First-principles data

When orthorhombic Zr2AuAg [Pmmm] is calculated with OFR2, the E_form is -0.28 eV/atom.

We ran PBEsol on orthorhombic Ba2Bi3 [Immm] (+1% isotropic strain within the (001) plane) and found that its average volume per atom is 38.1 Å3/atom. In the lab, unstrained Ba2Bi3 (Immm) shows a volume of 38.43 Å³/atom (293 K, diffraction).